PBE gives LaYNb2O8 (C2) a cell volume per atom of 13.4 A^3/atom.
PBEsol gives a sheet of NbWSe₃S an E_vac − EF of 5.54 eV.
PBEsol predicts that antiperovskite Sc₃AlC (Pm3̄m) has a lowest optical-branch frequency at the BZ center (negative for an imaginary mode) of 186.7 cm^-1.
SCAN predicts that Ga₂AsBi (P4̄m2) (at 1.5 GPa) has a computed energy gap of 0.00 eV.
AM05 gives B2 AuZn (Pm-3m) (+2% biaxial strain in the (001) plane) (remark: doubtful) an energy relative to the unstrained structure of 0.841 meV/atom.
PBEsol predicts that Cu₃GaN (Pm3̄m) (at 10 GPa) has an electronic density of states near the Fermi level (within about 0.2 eV) of 0.359 states/eV per atom.
SevenNet-l3i5 (machine-learned potential) gives AgCuSn2 (Pmma) (remark: without LO-TO splitting) a top zone-centre optical mode of 196 cm^-1.
SCAN gives Pt₂Ge (P6₃/mmc) an electronic density of states near the Fermi level (within about 0.2 eV) of 0.477 states/eV per atom.
PBE0 gives nevskite (BiSe) (+1% biaxial strain in the (0001) plane) a computed energy gap of 0.76 eV.
PBEsol predicts that Bi-IV (+1.5% biaxial strain in the (100) plane) has an electronic density of states near the Fermi level (within about 0.2 eV) of 0.538 states/eV per atom and a half-trace of the in-plane stress tensor (compression negative) of 1.181 GPa.
PBE gives Si₆C₅Ge (Cm) a d_min(Ge–first shell) of 2.226 Å and a distance from Ge to its farthest first-shell neighbor of 2.257 Å.
PBEsol gives AlNiCu (I4mm) a product of resistivity and electron mean free path in the ab plane of 7.181 10⁻¹⁶ Ω m² and a c-axis resistivity–mean free path product of 7.723 10⁻¹⁶ Ω m².
PET-OMat-S (machine-learned potential) gives NaScNi4Si2 (P-6m2) a stiffness matrix element C44 of 26.25 GPa, an isotropic Poisson ratio (VRH) of 0.241, a speed of sound (longitudinal, polycrystalline) of 4.971 km s⁻¹, a shear sound speed (polycrystalline) of 2.903 km s⁻¹ and a θD from elastic constants of 385.9 K.
PBE gives Pb2AlTaO6 (P4/mmm) (+1% biaxial strain in the (001) plane) a harmonic mean of the directional hole effective masses of 0.482 mₑ, an energy relative to the unstrained structure of 2.379 meV/atom and a half-trace of the in-plane stress tensor (compression negative) of 3.225 GPa.
CHGNet 0.3.0 (machine-learned potential) predicts that Nb2Mo5 (Fmmm) (+2% uniaxial strain along [100], other dimensions held) has an energy relative to the unstrained structure of 5.772 meV/atom and an applied uniaxial stress (σ > 0 for tension) of 5.242 GPa.
LDA predicts that MnPtAgSn (F4̄3m) has a net magnetic moment μ of 0.96 μB per atom.
PBE gives SnPtSe₄ (C2/m) a computed energy gap of 0.00 eV.
PBEsol gives rhombohedral In₂O₃ (-1% biaxial strain in the (11-20) plane) an a-axis length of 5.490 Å, a length of lattice vector c of 14.40 Å, a mass per unit volume of 7.287 g/cm³, an avg. NN distance rNN of 2.122 Å, a d_min(In–first shell) of 2.122 Å and a distance from In to its farthest first-shell neighbor of 2.263 Å. In experiments on unstrained In2O3 (corundum type, R-3c), a = 5.49, c = 14.52 Å. In experiments on unstrained In2O3 (hexagonal, R-3c), the density is 7.311 g/cm³.
PBEsol predicts that Cs₂SnBrI₅ (I4mm) has a cell volume per atom of 41.8 A^3/atom.
optB88-vdW gives ZrMoSi₄ (P2) (+1.6% biaxial strain in the (010) plane) an electronic density of states near the Fermi level (within about 0.4 eV) of 0.283 states/eV per atom.
PBE0 predicts that ScAl2BN4 (Pm) has a computed energy gap of 5.06 eV.
LDA gives LaAlPAs (P3m1) a cell volume per atom of 27.5 A^3/atom.
LDA gives 3C-SiC (remark: without LO-TO splitting) a top zone-centre optical mode of 798 cm^-1. Measurements on it find a highest zone-centre phonon of 797.5 cm⁻¹ (3C (zinc blende), 292 K, FTIR reflectance).
PBE gives MoAl12 (Im-3) (+1.5% shear strain between [110] and [001]) an electronic density of states near the Fermi level (within about 0.4 eV) of 0.318 states/eV per atom.
PBE predicts that ordered Sn₀.₁₂₅Ge₀.₆₂₅Si₀.₂₅ (R3m) (+0.75% biaxial strain in the (0001) plane) has an a-axis length of 4.124 Å, a length of lattice vector c of 40.15 Å, a mass per unit volume of 4.534 g/cm³, an avg. NN distance rNN of 2.490 Å, a d_min(Sn–first shell) of 2.595 Å and a distance from Sn to its farthest first-shell neighbor of 2.622 Å.
PBE gives MnS (P6₃/mmc) (at 6 GPa) a D(EF) of 0.128 states/eV per atom and a maximum atom-resolved spin moment of 3.387 μ_B. Measurements on MnS (α, Fm-3m) at ambient pressure find an ordered moment of 5 μB (for Mn, low temperature, neutron diffraction).
mBJ predicts that Ga₂InN₃ (P3̄m1) has a computed energy gap of 1.84 eV.
vdW-DF-cx gives B20 NiSi (P213) (+1% uniaxial strain along [001]) a computed energy gap of 0.00 eV. Measurements on unstrained NiSi (Pnma) find a band gap of 0 eV (a metal, no gap).
PBE+U predicts that Li₈FeO₅F (P6₃) has a ΔHf of -2.20 eV atom⁻¹.
r2SCAN gives a sheet of MoTe₂ (+3% uniaxial strain in its plane, at right angles to a shortest lattice vector) a computed energy gap of 1.02 eV.
r2SCAN gives Sc5AlN6 (P4/mmm) a cell volume per atom of 11.0 A^3/atom.
SevenNet-0 (machine-learned potential) gives Pb2TiSnO6 (Pmm2) a ΔHf of -1.88 eV atom⁻¹.